Simulation summary

At the r2SCAN meta-GGA level, B20 MnSi (P213) shows a shear modulus of 106 GPa, a modulus of elasticity in tension of 268 GPa, a Poisson ratio of 0.26, a mass per unit volume of 5.83 g cm⁻³, a bulk modulus of elasticity of 189 GPa and a universal elastic anisotropy (AU) of 0.09. Experimentally, it has a density of 5.9 g/cm³ (cubic) and a bulk modulus of 164 GPa.

According to r2SCAN meta-GGA, YNb₂Al₄ (I4/mmm) has a shear modulus of 82.1 GPa, a modulus of elasticity in tension of 200 GPa, a Poisson ratio of 0.22, a mass per unit volume of 4.90 g cm⁻³, a bulk modulus of elasticity of 120 GPa and a universal elastic anisotropy (AU) of 0.21.

At the r2SCAN meta-GGA level, gamma-Si3N4 (Fd-3m) shows a shear modulus of 274 GPa, a modulus of elasticity in tension of 640 GPa, a Poisson ratio of 0.17, a mass per unit volume of 4.03 g cm⁻³, a bulk modulus of elasticity of 322 GPa and a universal elastic anisotropy (AU) of 0.57. Experimentally, it has a shear modulus of 148 GPa (γ, spinel, nanoindentation), a Young's modulus of 583.8 GPa (cubic spinel (gamma), ceramic, Brillouin scattering), a Poisson's ratio of 0.1793 (cubic spinel (gamma), ceramic, Brillouin scattering), a density of 3.93 g/cm³ (γ, structural data) and a bulk modulus of 290 GPa (cubic spinel (gamma), powder).

At the r2SCAN meta-GGA level, Ca₂TiO(PO₄)₂ (Cc) shows a shear modulus of 42.2 GPa, a modulus of elasticity in tension of 112 GPa, a Poisson ratio of 0.33, a mass per unit volume of 3.47 g cm⁻³, a bulk modulus of elasticity of 105 GPa and a universal elastic anisotropy (AU) of 1.9.

At the r2SCAN meta-GGA level, Cu₇Ag (P1̄) shows a shear modulus of 49.0 GPa, a modulus of elasticity in tension of 133 GPa, a Poisson ratio of 0.35, a mass per unit volume of 9.40 g cm⁻³, a bulk modulus of elasticity of 152 GPa and a universal elastic anisotropy (AU) of 1.7.

At the r2SCAN meta-GGA level, Co₅NiGa₆ (Cmmm) shows a shear modulus of 84.5 GPa, a modulus of elasticity in tension of 219 GPa, a Poisson ratio of 0.30, a mass per unit volume of 9.08 g cm⁻³, a bulk modulus of elasticity of 179 GPa and a universal elastic anisotropy (AU) of 0.82.

At the r2SCAN meta-GGA level, MgZr₅ (P4/mmm) shows a shear modulus of 35.8 GPa, a modulus of elasticity in tension of 92.6 GPa, a Poisson ratio of 0.29, a mass per unit volume of 5.73 g cm⁻³, a bulk modulus of elasticity of 74.2 GPa and a universal elastic anisotropy (AU) of 0.99.

At the r2SCAN meta-GGA level, MgHfIr2 (Fm-3m) shows a shear modulus of 108 GPa, a modulus of elasticity in tension of 276 GPa, a Poisson ratio of 0.27, a mass per unit volume of 15.3 g cm⁻³, a bulk modulus of elasticity of 203 GPa and a universal elastic anisotropy (AU) of 0.07.

At the r2SCAN meta-GGA level, YGa₆Al (P4/mmm) shows a shear modulus of 21.2 GPa, a modulus of elasticity in tension of 57.7 GPa, a Poisson ratio of 0.36, a mass per unit volume of 6.04 g cm⁻³, a bulk modulus of elasticity of 67.7 GPa and a universal elastic anisotropy (AU) of 3.7.

According to r2SCAN+rVV10, RhTeCl (C2/m) has a shear modulus of 19.1 GPa, a modulus of elasticity in tension of 48.5 GPa, a Poisson ratio of 0.27, a mass per unit volume of 6.33 g cm⁻³, a bulk modulus of elasticity of 26.7 GPa and a universal elastic anisotropy (AU) of 3.1.

At the r2SCAN meta-GGA level, Y₄AsP₃ (Cmmm) shows a shear modulus of 62.4 GPa, a modulus of elasticity in tension of 151 GPa, a Poisson ratio of 0.21, a mass per unit volume of 4.65 g cm⁻³, a bulk modulus of elasticity of 87.6 GPa and a universal elastic anisotropy (AU) of 0.37.

According to r2SCAN meta-GGA, HfZr₂Se₄ (C2/m) has a shear modulus of 41.9 GPa, a modulus of elasticity in tension of 107 GPa, a Poisson ratio of 0.28, a mass per unit volume of 7.13 g cm⁻³, a bulk modulus of elasticity of 78.9 GPa and a universal elastic anisotropy (AU) of 0.76.

At the r2SCAN meta-GGA level, HfNiRuGa (F4̄3m) shows a shear modulus of 40.6 GPa, a modulus of elasticity in tension of 114 GPa, a Poisson ratio of 0.40, a mass per unit volume of 11.6 g cm⁻³, a bulk modulus of elasticity of 189 GPa and a universal elastic anisotropy (AU) of 6.2.

At the r2SCAN+rVV10 level, Sr₂B₂S₅ (P1) shows a shear modulus of 12.6 GPa, a modulus of elasticity in tension of 32.7 GPa, a Poisson ratio of 0.30, a mass per unit volume of 2.66 g cm⁻³, a bulk modulus of elasticity of 21.3 GPa and a universal elastic anisotropy (AU) of 3.0.

According to r2SCAN+U, CaNi₂(PO₄)₂ (C2/c) has a shear modulus of 33.1 GPa, a modulus of elasticity in tension of 87.5 GPa, a Poisson ratio of 0.32, a mass per unit volume of 3.77 g cm⁻³, a bulk modulus of elasticity of 75.7 GPa and a universal elastic anisotropy (AU) of 1.4.

According to r2SCAN meta-GGA, Mg₅PdAg₄ (P4/mmm) has a shear modulus of 31.1 GPa, a modulus of elasticity in tension of 81.9 GPa, a Poisson ratio of 0.32, a mass per unit volume of 6.23 g cm⁻³, a bulk modulus of elasticity of 75.3 GPa and a universal elastic anisotropy (AU) of 2.9.